Calculations on C54 RuAl2 (-1.5% [010] uniaxial strain) with HSE06 yield a lowest ω_opt(Γ) (< 0 if imaginary) of 132.8 cm^-1.
Measurements on TiSi2 (Fddd) find a volume of 14.14 Å³/atom (diffraction). With TM, we obtain for hexagonal C40 titanium disilicide a V/N of 14 Å³/atom.
Calculations on ordered Hf0.5Zr0.5O2 in Pmn2_1, no. 31 (+3% strain along [100], no Poisson relaxation) with r2SCAN (remark: without LO-TO splitting) yield a highest-frequency Γ mode without LO–TO splitting of 684 cm^-1.
Calculations on Sc6Sn2SiTe3 in C2/m, no. 12 with PBEsol (remark: without LO-TO splitting) yield a highest-frequency Γ mode without LO–TO splitting of 305 cm^-1.
With HSE06, we obtain for ScCuGa2 in R-3m, no. 166 a computed band gap of 0.0 eV.
Calculations on tetragonal SiS2 in I-42d with HSE06 yield a computed band gap of 4.2 eV.
With G0W0+BSE, we obtain for Si2AsN3 in P2_1, no. 4 a BSE refractive index at 589 nm of 2.911.
Calculations on TaTi2MoCo2 in Fmm2 with SevenNet-l3i5 (machine-learned potential) yield a ΔH_f of -0.3 eV per atom.
Measurements on BiVO4 (I41/amd) find a volume of 14.63 Å³/atom (diffraction). Calculations on tetragonal zircon BVO in I4_1/amd, no. 141 with PBEsol yield a V/N of 14 Å³/atom.
Calculations on Ti2MoAu in Fm-3m, no. 225 with BEEF-vdW yield a V/N of 16 Å³/atom.
With r²SCAN+SOC, we obtain for HfZrTa2Ge2 in I4mm, no. 107 (+1% [110] uniaxial strain) a V/N of 19 Å³/atom.
With PET-MAD-S 1.6 (machine-learned potential), we obtain for ordered Cd0.25Hg0.75Se in P-43m, no. 215 a ΔH_f of -0.4 eV per atom.
With rev-vdW-DF2, we obtain for HfNi5 in Cmmm, no. 65 (biaxial ε_∥ = -1.5%, (100) plane) (remark: doubtful: the average over energy may be far from the value at the Fermi level itself, and can even change the other way) an electronic DOS in a window of about ±0.2 eV centered on the Fermi energy of 0.964 states/eV per atom.
With HSE06, we obtain for MgS (magnesium sulphide) in P6_3/mmc, no. 194 (lattice fixed to that of MgSe) a computed smallest valence-to-conduction band gap at the same k-point of 3.532 eV.
Calculations on CoNi3 in R-3m, no. 166 (biaxial ε_∥ = +0.8%, (0001) plane) with r2SCAN yield a V/N of 11 Å³/atom.
Calculations on YCu4Ag in F-43m, no. 216 with PBEsol yield a lowest ω_opt(Γ) (< 0 if imaginary) of 111.0 cm^-1, an electron-phonon coupling strength λ of 0.286 and an electronic MFP λ_e (T = 300 K) of 7.459 nm.
Calculations on Cs4Cd2SeS3 in Cm, no. 8 with r2SCAN yield a V/N of 36 Å³/atom.
Calculations on Pd2AgZn in Fm-3m, no. 225 with MS2 yield an electronic DOS in a window of about ±0.2 eV centered on the Fermi energy of 0.177 states/eV per atom and a mean Fermi velocity ⟨v_F⟩ of 9.902 10⁵ m/s.
With r2SCAN, we obtain for Ba2ZrSnO6 in Fm-3m a ΔH_f of -3.1 eV per atom.
Calculations on HfPbSi2CGe3 in Cm, no. 8 with r2SCAN yield a ΔH_f of 0.3 eV per atom.
Calculations on HfAu2 in P6/mmm, no. 191 (lattice fixed to that of HfCu2) with N12 yield an electronic DOS in a window of about ±0.2 eV centered on the Fermi energy of 0.432 states/eV per atom and a mean Fermi velocity ⟨v_F⟩ of 6.321 10⁵ m/s.
With MACE-MPA-0 (machine-learned potential), we obtain for ScInS2 in R-3m, no. 166 a V/N of 23 Å³/atom.
Calculations on RbSbF6 (rubidium hexafluoroantimonate) in R-3, no. 148 with r2SCAN (remark: without LO-TO splitting) yield a highest-frequency Γ mode without LO–TO splitting of 642 cm^-1.
With HSE06, we obtain for Ga2AlP2As in P-3m1, no. 164 (at 6 GPa) a V/N of 16 Å³/atom.
With PBEsol, we obtain for Cs2RbTlPd2S4 in Cm, no. 8 ([001], [010] shear strain component = +2.25%) a strain energy per atom of 1.023 meV/atom and a shear stress σ_s of 0.542 GPa.
With r2SCAN, we obtain for B2NP in P-4m2 an electron effective mass of 0.31 m₀.
Calculations on ZnHgTeSe in Cm, no. 8 with PET-MAD-S 1.6 (machine-learned potential) (remark: without LO-TO splitting) yield a highest-frequency Γ mode without LO–TO splitting of 202 cm^-1.
With r2SCAN, we obtain for CsKLi4AsP in Pmm2, no. 25 (lattice fixed to that of CsRbLi4AsP) a lowest ω_opt(Γ) (< 0 if imaginary) of 46.38 cm^-1.
Calculations on Pb3SnS4 in R-3m, no. 166 (biaxial ε_∥ = +1.2%, (0001) plane) with LDA yield a computed band gap of 0.0 eV.
With rVV10, we obtain for GaBiCl6 in P312, no. 149 an elastic tensor component C13 of 3.28 GPa, an elastic tensor component C33 of 22.29 GPa, an elastic tensor component C44 of 2.16 GPa and a ν_VRH of 0.340.
Calculations on PdB in I4/mmm, no. 139 with r2SCAN yield a basal-plane ρλ of 15.10 10⁻¹⁶ Ω m² and a ρλ figure of merit for c-axis transport of 54.01 10⁻¹⁶ Ω m².
Calculations on V5Pd in Cmmm, no. 65 (-0.75% [001] uniaxial strain) with r2SCAN yield a V/N of 13 Å³/atom.